rMS-RPBEl predicts that CaCo2SiSb in I4mm (+2.4% biaxial strain in the (001) plane) has a D(E) averaged from about 0.2 eV below to about 0.2 eV above E_F of 0.682 states/eV per atom.
PBEsol gives Rb2KNaPt2C4 in Cm (remark: doubtful) an ε_s of 15.2.
PET-OMat-S (machine-learned potential) predicts that W2TaMo3 in P4mm has an average volume per atom of 16.3 Å³ per atom.
HSE06+D3 gives CaClI in C2/m (under 2 GPa pressure) a lowest zone-centre optic mode frequency (negative when imaginary) of 42.05 cm-1.
PBEsol+DMFT predicts that NiAu2AgIn in P3m1 has a largest long-lived d-shell local moment in the paramagnetic state of 0.141 μ_B, a largest instantaneous d-shell magnetic moment of 0.970 μ_B and a mass enhancement factor of 1.348.
rMS-RPBEl predicts that PtRh2 in I4/mmm has a D(E) averaged from about 0.2 eV below to about 0.2 eV above E_F of 1.515 states/eV per atom and a mean magnitude of the group velocity on the Fermi surface of 4.330 10⁵ m/s.
mBJ predicts that magnesium boronitride in P4/mmm (+1.6% biaxial strain in (001), no Poisson relaxation) has a calculated band gap of 1.11 eV.
HSE03 gives CoNi5 in P4/mmm a net magnetic moment μ of 1.05 μ_B/atom.
PET-OMat-S (machine-learned potential) predicts that HfCuSn in F-43m has a longitudinal wave speed c_L in a polycrystal of 4.128 km s⁻¹, a polycrystalline transverse sound velocity of 2.263 km s⁻¹ and a Θ_D (elastic) of 277.6 K.
r²SCAN+D3(BJ)-ATM predicts that Ag2CuTaTe4 in P-42m (remark: without LO-TO splitting) has a maximum zone-center phonon frequency (no LO-TO splitting) of 210 cm-1.
PET-OMat-S (machine-learned potential) predicts that Ni4Mg3In5 in P-43m (remark: without LO-TO splitting) has a maximum zone-center phonon frequency (no LO-TO splitting) of 235 cm-1.
PBEsol predicts that ordered K0.25Na1.75Se in P-43m has a density ρ of 2.616 g/cm^3, a ⟨d_NN⟩ of 2.952 Å, a cell parameter a of 6.893 Å, a mean bond length at the Na site for 4-fold coordination of 2.972 Å and a mean bond length at the K site for 4-fold coordination of 3.085 Å.
PBEsol predicts that BaSiP2O8 in C2/m has a modulus of rigidity (Hill average) of 58.46 GPa, a Young's modulus E in the Hill approximation of 142.8 GPa, a Hill-averaged Poisson ratio of 0.221, a longitudinal wave speed c_L in a polycrystal of 6.427 km s⁻¹ and a polycrystalline transverse sound velocity of 3.845 km s⁻¹.
PET-OMAD-S (machine-learned potential) predicts that ordered Ta1.5Nb0.5Au3 in Amm2 has a polycrystalline transverse sound velocity of 1.806 km s⁻¹ and a Θ_D (elastic) of 235.6 K.
MS2 gives MgLa2 in C2/c (remark: doubtful: it includes the strain energy of another functional's geometry) a formation enthalpy of -0.03 eV per atom.
In the lab, unstrained WN (P-6m2) shows a volume of 10.23 Å³/atom (diffraction). MACE-MPA-0 (machine-learned potential) gives tungsten mononitride in Pm-3m ((001) biaxial strain, ε = -1%) an average volume per atom of 11.7 Å³ per atom.